DFT results

We ran r²SCAN+SOC on Ba2HfPbO6 (P4/mmm) (-2.4% [001] uniaxial strain) and found that its mean atomic volume is 14.9 A^3/atom.

We ran PET-OMAD-S+D3(BJ) (machine-learned potential) on Sb2As2Se3Te3 (Pm) and found that its mean atomic volume is 25.6 A^3/atom.

When BaSrHfSnO6 (F-43m) is calculated with MACE-MPA-0 (machine-learned potential), the mean atomic volume is 14.3 A^3/atom.

We ran DFT (PBEsol) on hcp titanium and found that its mean atomic volume is 16.6 A^3/atom. In the lab, it shows a volume of 17.66 Å³/atom (diffraction).

When scandium niobate (ScNbO4) (Pmn2_1) is calculated with PET-OMat-S (machine-learned potential), the mean atomic volume is 12.0 A^3/atom.

When HfZr2Ta3N6 (Pmm2) (-1% biaxial strain in the (010) plane) is calculated with PET-MAD-S 1.6 (machine-learned potential), the mean atomic volume is 11.2 A^3/atom.

When cubic cadmium telluride is calculated with DFT (PBE), the mean atomic volume is 36.2 A^3/atom. Experiment gives CdTe (F-43m) a volume of 34.01 Å³/atom (diffraction).

When BaSrZr2O6 (P4/mmm) ((110)-plane biaxial strain: -2.4%) is calculated with rigid-ion Morse (force field), the mean atomic volume is 14.1 A^3/atom.

We ran DFT (PBE) on MgZnO2 (P3m1) and found that its mean atomic volume is 12.4 A^3/atom.

We ran DFT (PBEsol) on Cs2BiSbO4 (C2) and found that its mean atomic volume is 24.2 A^3/atom.

We ran DFT (PBEsol) on Mg2InGa3O8 (R-3m) and found that its mean atomic volume is 11.0 A^3/atom.

We ran PBEsol+D3 on Mg2SSe (P3m1) and found that its mean atomic volume is 24.3 A^3/atom.

When MgCd2ZnO4 (Pm) is calculated with DFT (PBEsol), the mean atomic volume is 13.8 A^3/atom.

When double perovskite Ba2ScNbO6 is calculated with SCAN, the mean atomic volume is 14.1 A^3/atom.

We ran SevenNet-l3i5 (machine-learned potential) on TiZr2O6 (C222) and found that its mean atomic volume is 24.1 A^3/atom.

We ran DFT (PBEsol) on monoclinic NaOH (P21/m) and found that its mean atomic volume is 10.4 A^3/atom. Measurements on it find a volume of 10.98 Å³/atom (diffraction).

We ran MACE-MPA-0 (machine-learned potential) on ZrTaCSi (R3m) and found that its mean atomic volume is 15.0 A^3/atom.

When Ta2WMo2 (Fmmm) ((001)-plane biaxial strain: -1.5%) is calculated with DFT (PBEsol), the mean atomic volume is 16.0 A^3/atom.

When Al6NP5 (C222) is calculated with SevenNet-0 (machine-learned potential), the mean atomic volume is 18.6 A^3/atom.

We ran PBE+D3(BJ) on SiGe3O8 (Immm) ((001)-plane biaxial strain: -3%) and found that its mean atomic volume is 8.8 A^3/atom.

When monoclinic Cr3Se4 (C2/m) is calculated with DFT-LDA, the mean atomic volume is 18.1 A^3/atom.

We ran GFN1-xTB (tight binding) on AlB3P4 (P-43m) (+1.5% [111] uniaxial strain) and found that its mean atomic volume is 14.5 A^3/atom.

When NbTiO4 (P4/mmm) is calculated with DFT (PBEsol), the mean atomic volume is 9.6 A^3/atom.

When Ge5SiN8 (I-4) (-3% biaxial strain in the (100) plane) is calculated with DFT (PBEsol), the mean atomic volume is 10.7 A^3/atom.

We ran SevenNet-l3i5 (machine-learned potential) on Pb2MgS2Se (P-3m1) (+2% biaxial strain in the (0001) plane) and found that its mean atomic volume is 25.4 A^3/atom.

We ran PET-OMat-S (machine-learned potential) on Zn3TlPAs2 (P-6m2) ((0001)-plane biaxial strain: +1%) and found that its mean atomic volume is 22.6 A^3/atom.

When NbCrN2 (Pmm2) (+2.4% [001] uniaxial strain) is calculated with DFT (PBE), the mean atomic volume is 9.8 A^3/atom.

When Fe2CoNi (Pmm2) is calculated with SevenNet-0 (machine-learned potential), the mean atomic volume is 11.4 A^3/atom.

When nickel thiophosphate (NiPS3) (C2/m) (+2% [100] uniaxial strain) is calculated with vdW-DF-cx (remark: not the ground state; doubtful), the mean atomic volume is 18.0 A^3/atom.

We ran optB88-vdW on niobium(V) oxide (Nb2O5) (I4/mmm) (at a pressure of 5 GPa) and found that its mean atomic volume is 18.6 A^3/atom. In the lab, Nb2O5 (C2/c) at ambient pressure shows a volume of 11.91 Å³/atom (diffraction).

We ran r2SCAN meta-GGA on Na2HCl (R-3m) ((0001)-plane biaxial strain: -1.6%) and found that its mean atomic volume is 17.9 A^3/atom.

When In3Sb (Pmm2) (-2.4% biaxial strain in the (100) plane) is calculated with PET-OMAD-S (machine-learned potential) (remark: doubtful: it relaxed to a cell whose proportions differ from the given one's by over 8%), the mean atomic volume is 25.7 A^3/atom.